First-principles data

Calculations on Mn$_{2}$Fe$_{4}$Al$_{3}$Sn$_{3}$ in Imm2, no. 44 with hybrid DFT (HSE06) yield a mean atomic volume of 18.1 A^3/atom. Calculations on BaRu$_{2}$Sn in R-3m, no. 166 with hybrid DFT (HSE06) yield a mean atomic volume of 26.6 A^3/atom. With WC, we obtain for PbGe$_{5}$ in Imm2, no. 44 a mean atomic volume of 25.5 A^3/atom. With DFT (r2SCAN), we obtain for ZnInAsSe in R3m, no. 160 (+0.5% biaxial strain parallel to (0001)) a mean atomic volume of 26.0 A^3/atom. Calculations on InSnF$_{5}$ in Immm, no. 71 (-1.5% biaxial strain parallel to (001)) with AM05 yield a mean atomic volume of 20.2 A^3/atom. Calculations on RaMg$_{2}$Se$_{3}$ in Immm, no. 71 with PET-MAD-S 1.6 (machine-learned potential) yield a mean atomic volume of 27.5 A^3/atom. Calculations on CaYCu$_{4}$ in F-43m, no. 216 with DFT (r2SCAN) yield a mean atomic volume of 16.9 A^3/atom. Calculations on ordered SrSi$_{0.5}$Ge$_{0.5}$O$_{3}$ in P2$_{1}$, no. 4 with r2SCAN+rVV10 yield a mean atomic volume of 14.4 A^3/atom. With DFT (r2SCAN), we obtain for RbKInF5 in Pmmm a mean atomic volume of 20.2 A^3/atom. With HISS+SOC, we obtain for ScHfRuPt in F-43m, no. 216 a mean atomic volume of 17.1 A^3/atom. Calculations on Zn$_{3}$WN$_{4}$ in I-42m, no. 121 (-3% biaxial strain parallel to (100)) with DFT (r2SCAN) yield a mean atomic volume of 11.9 A^3/atom. Calculations on ZrNb$_{2}$Al in P4/mmm, no. 123 with WC yield a mean atomic volume of 18.1 A^3/atom. Calculations on LaRu2AsP in I4mm with DFT (LDA) yield a mean atomic volume of 17.3 A^3/atom. Calculations on BaNb$_{2}$O$_{6}$ in C2/m, no. 12 with hybrid DFT (HSE06) yield a mean atomic volume of 15.6 A^3/atom. As measured, BaNb2O6 (P21/c) has a volume of 13.86 Å³/atom (diffraction). With CAM-B3LYP, we obtain for In2Al3P2Sb3 in R3m (at 1 GPa) a mean atomic volume of 27.3 A^3/atom. Calculations on RuCuAl in Fmmm, no. 69 with HSEsol yield a mean atomic volume of 13.1 A^3/atom. With PET-OMat-S+D3(BJ) (machine-learned potential), we obtain for MgAl2Te4 in R-3m a mean atomic volume of 30.4 A^3/atom. With DFT (r2SCAN), we obtain for Ti$_{3}$Mo$_{2}$Ni in P4/mmm, no. 123 a mean atomic volume of 15.0 A^3/atom. With DFT-PBEsol, we obtain for K$_{2}$PtS$_{2}$ in Cmc2$_{1}$, no. 36 (pressurized to 1 GPa) a mean atomic volume of 23.7 A^3/atom. In the lab, K2PtS2 (Immm) at ambient pressure shows a volume of 23.82 Å³/atom (diffraction). Calculations on ordered As$_{2}$Te$_{2}$Se$_{0.5}$S$_{0.5}$ in P2/m, no. 10 with MACE-MPA-0+D3(BJ) (machine-learned potential) yield a mean atomic volume of 26.5 A^3/atom. Calculations on PdAl in R-3m with DFT (LDA) yield a mean atomic volume of 13.8 A^3/atom. With HSE12, we obtain for Mg2CdO3 in P-3m1 (at 4 GPa) a mean atomic volume of 10.2 A^3/atom. Calculations on MnCo$_{2}$Pd in P4mm, no. 99 with DFT (r2SCAN) (remark: doubtful: it relaxed to a cell whose proportions differ from the given one's by over 8%) yield a mean atomic volume of 13.0 A^3/atom. Calculations on RuIrGeSi in Cmmm with DFT (r2SCAN) yield a mean atomic volume of 13.5 A^3/atom. Calculations on HfTi$_{2}$SiC$_{4}$ in P3m1, no. 156 with PET-OMat-S+D3(BJ) (machine-learned potential) yield a mean atomic volume of 12.9 A^3/atom. With PET-MAD-S 1.6 (machine-learned potential), we obtain for ordered Cs$_{0.5}$Na$_{0.5}$MgP in P4mm, no. 99 a mean atomic volume of 27.0 A^3/atom. Calculations on BaLi$_{2}$AlS$_{4}$ in I222, no. 23 with DFT (r2SCAN) yield a mean atomic volume of 22.5 A^3/atom. With hybrid DFT (HSE06), we obtain for TiCr$_{3}$ in Immm, no. 71 a mean atomic volume of 12.2 A^3/atom. Calculations on Ti$_{6}$C in Cmmm, no. 65 with HSE12 yield a mean atomic volume of 15.4 A^3/atom. With DFT-PBEsol, we obtain for Rb$_{2}$CdBr$_{4}$ in I4/mmm, no. 139 a mean atomic volume of 35.9 A^3/atom. With DFT (r2SCAN), we obtain for RbSnP in P3m1 a mean atomic volume of 31.7 A^3/atom. With DFT (LDA), we obtain for CaLaAgTe$_{3}$ in P2$_{1}$/m, no. 11 a mean atomic volume of 29.5 A^3/atom.